Calculated properties

Calculations on PbHg2S3 in Cc with SOGGA (remark: doubtful: it includes the strain energy of another functional's geometry) yield a formation enthalpy of -0.2 eV atom⁻¹.
With MACE-MPA-0+D3(BJ) (machine-learned potential), we obtain for YPSe4 in P-1 (P = 1.5 GPa) a lowest ω_opt(Γ) (< 0 if imaginary) of 37.32 cm⁻¹.
Calculations on ReIn in P6/mmm with HISS yield a lowest ω_opt(Γ) (< 0 if imaginary) of 59.07 cm⁻¹.
In the lab, GeS2 (I-42d) shows a = 5.48, c = 9.14 Å (II). In the lab, GeS2 (orthorhombic, Fdd2) shows a density of 2.94 g/cm³ (single crystal). Calculations on GeS2 in I-42d with HSE06 yield a lattice parameter a of 5.732 Å, a c-axis lattice parameter of 9.013 Å, a crystal density of 3.068 g/cm3, an average nearest-neighbor distance ⟨d_NN⟩ of 2.226 Å, a distance from germanium to the closest atom in its first coordination shell of 2.226 Å and a longest center-to-vertex distance in the Ge coordination polyhedron of 2.226 Å.
In the lab, unstrained TaS2 (2H, P63/mmc) shows a highest zone-centre phonon of 404 cm⁻¹ (single crystal, 300 K, Raman spectroscopy). With r²SCAN+D3(BJ), we obtain for 2H-TaS2 (uniaxial [11-20] strain of -1.5%) (remark: without LO-TO splitting) a highest Γ-point phonon frequency of 408 cm⁻¹.
With HSE06+D3(BJ), we obtain for TiSn2Se6 in P-31m (remark: doubtful) a theoretical E_g (direct) of 0.327 eV.
With HSE06, we obtain for Na4GaI3Cl2 in Cm a theoretical E_g of 4.1 eV.
With PBEsol, we obtain for V4Fe3Co3Al2 in I4/mmm a formation enthalpy of -0.3 eV atom⁻¹.